{"compound": "rock-salt ScN", "space_group": "Fm-3m", "system": "-3% biaxial strain in the (001) plane", "method": "GGA-PBEsol", "volume [Å³/atom]": 10.7, "observed": "unstrained ScN (Fm-3m): volume = 11.39 Å³/atom (diffraction)"}